Calculated properties

Formula, Space group, Theory, Cell volume per atom [Å³/atom], experiment
Sc2O3, P42/mcm, r2SCAN, 13.2, "Sc2O3 (Ia-3): volume = 11.89 Å³/atom (296 K, diffraction)"
Cr2MoO9, Cmmm, SevenNet-l3i5 (machine-learned potential), 14.1, -